Formula, Space group, System, Theory, Remark, Result, experiment
TaNbS2Se2, -, "neutral selenium-on-sulfur antisite in a sheet, 36-atom simulation cell, with respect to the elemental phases", PET-MAD-S 1.6 (machine-learned potential), -, defect formation energy 0.40 eV, -
Cd2SiO4, Fd-3m, -, HSE06@PBE, -, computed electronic band gap 2.83 eV, -
Ti3VSi4, "Pmmm, No. 47", "manganese on the titanium site (site 2 of 3), with 16.7% manganese", DFT (LDA), -, density of states within about 0.4 eV of the Fermi energy 0.725 states/eV per atom; electron spin polarization in an energy window around EF 4.21 %; maximum local spin moment 1.222 μB, -
ZrSe2, -, sheet, PW91, -, electron affinity χ 5.14 eV, -
Mo2S2SeTe, P3m1, "neutral Se vacancy (site 2 of 2), 36-atom cell, from the pure elements", rVV10, -, defect formation energy 2.74 eV, -
PdNiGeSi, "Pmn2_1, No. 31", "(100)-oriented surface, 3.4 Å thick film", DFT-PBEsol, -, density of states within about 0.2 eV of the Fermi energy 0.540 states/eV per atom, -
WMo3O12, Cm, "sheet, 2 layers", DFT (LDA), -, cleavage energy Ecl 0.41 J/m², -
Fe2CoNi, "P4/mmm, No. 123", -, PET-OMat-S (machine-learned potential), -, elastic stiffness constant C44 96.17 GPa; Poisson's ratio (Hill) 0.333, -
dhcp Co, -, "(0001)-oriented surface, 6.0 Å thick film", DFT (r2SCAN), -, density of states within about 0.2 eV of the Fermi energy 1.014 states/eV per atom; electron spin polarization in an energy window around EF -74.34 %; maximum local spin moment 1.917 μB, -
TaRuN, "P4/nmm, No. 129", "(100)-oriented surface, 6.0 Å thick film", DFT-PBE, -, density of states within about 0.2 eV of the Fermi energy 0.761 states/eV per atom, -
lautite (CuAsS), Pnma, "(100) surface, 17.1 Å film", PET-OMAD-S (machine-learned potential), -, surface energy σ 0.43 J/m², -
γ-GaSe, R3m, "sheet, 3 layers", r²SCAN+D3(BJ), -, ionization potential (IP) 5.58 eV, GaSe (phase not stated): ionisation energy 5.4 eV
GeSb2Se4, -, "neutral Sb vacancy (site 2 of 2) in a sheet, 28-atom cell, from the pure elements", rev-vdW-DF2, -, defect formation energy 1.52 eV, -
CdSO4, "Cmcm, No. 63", -, DFT-PBEsol, -, ΔHf -1.45 eV atom⁻¹, "CdSO4 (orthorhombic, Pmn21): formation enthalpy -933 kJ/mol (298 K)"
1T-HfSe2, -, "2D slab, 4-layer slab", DFT (LDA), -, computed direct band gap 1.248 eV, "bulk HfSe2 (1T, P-3m1): smallest direct gap 2.02 eV (reflectivity)"
4H-SiC, "P6_3mc, No. 186", "(10-10)-oriented surface, 10.7 Å thick hydrogen-passivated film", PBE+D3(BJ), -, electron affinity χ 2.20 eV, -
Sc2InN3, "Immm, No. 71", "neutral nitrogen vacancy (site 1 of 2), in-plane biaxial strain of +2.4%, (001) orientation (pseudocubic {110}), 30-atom simulation cell", DFT-PBEsol, -, average outward displacement of the defect's nearest neighbors 0.068 Å; maximum atomic displacement in the host lattice 0.164 Å, -
BiNbS2Se2, Pm, -, PET-OMat-S+D3(BJ) (machine-learned potential), -, ΔHf -0.58 eV atom⁻¹, -
ZrTiN2, "R-3m, No. 166", "(11-20)-oriented surface, 9.3 Å thick film", DFT-PBEsol, -, density of states within about 0.2 eV of the Fermi energy 0.371 states/eV per atom, -
ZrC, -, "film with its surfaces parallel to the (001) planes, thickness ~9 Å, Mo replacing the outermost Zr atoms", DFT-PBEsol, -, computed electronic band gap 0.00 eV, -
BiSbGa2Te6, "P1, No. 1", "arsenic on the tellurium site (site 4 of 6), 1 in every 18 substituted", PBE+D3(BJ), -, computed largest energy gap near the Fermi level 0.241 eV; computed energy gap between occupied and unoccupied states 0.000 eV, -
Mg2CdZnS2O2, "Pm, No. 6", -, DFT-PBEsol, doubtful, static dielectric constant 10.0, -
Ga2AlP3, -, "(010) film, about 12 Å thick ({110} on the underlying cubic axes), with Sb for the outermost P", DFT (r2SCAN), -, computed electronic band gap 0.49 eV, -
ferroelectric LiNbO3, "R3c, No. 161", -, DFT (LDA), doubtful: it includes the strain energy of another functional's geometry, ΔHf -2.96 eV atom⁻¹, "formation enthalpy -1342 kJ/mol (rhombohedral, powder, 298 K, oxide melt solution calorimetry with thermochemical cycle)"
anatase-type IrO2, -, -, DFT-PBEsol, -, density of states within about 0.4 eV of the Fermi energy 0.525 states/eV per atom, -
In4Ga2P3As3, "Cm, No. 8", "neutral phosphorus vacancy (site 3 of 3), 36-atom simulation cell, with respect to the elemental phases", DFT (r2SCAN), doubtful, defect formation energy 2.74 eV, -
Ta2O5, "Pmmn, No. 59", "nitrogen on the oxygen site (site 3 of 3), with 5% nitrogen", DFT-PBE, -, total spin magnetic moment of the cell 1.009 μB; maximum local spin moment 0.464 μB, -
orthorhombic PtGe, -, -, DFT-PBE, -, ΔHf -0.48 eV atom⁻¹, formation enthalpy -91 kJ/mol (by direct synthesis calorimetry)
Na2Pt, "Cmcm, No. 63", "gold on the platinum site, +1.5% biaxial strain in the (10-10) plane, 1/8 doping", DFT-PBE, -, length of lattice vector a 5.014 Å; c 6.226 Å; mean distance between the dopant and its 11 nearest neighbours 3.213 Å; volume change per atom 0.476 %, -
SnMgO2, P4/nmm, "(100) surface, 4.7 Å film", DFT-PBE, -, mean distance to the closest neighbouring atom 2.012 Å; film thickness (nucleus to nucleus) 3.336 Å; smallest interatomic separation 1.859 Å, -
MgO, -, -, DFT (LDA), -, computed largest energy gap near the Fermi level 4.667 eV; computed energy gap between occupied and unoccupied states 4.667 eV, band gap 7.8 eV (direct)
MnP-type CrP, Pnma, -, DFT-PBEsol, -, length of lattice vector a 5.288 Å; b lattice parameter 3.024 Å; c 5.898 Å; theoretical density 5.843 g/cm3; mean distance to the closest neighbouring atom 2.286 Å; smallest interatomic separation 2.286 Å, "a = 5.36, b = 3.11, c = 6.02 Å (on the paper's own axes), density 5.49 g/cm³ (X-ray)"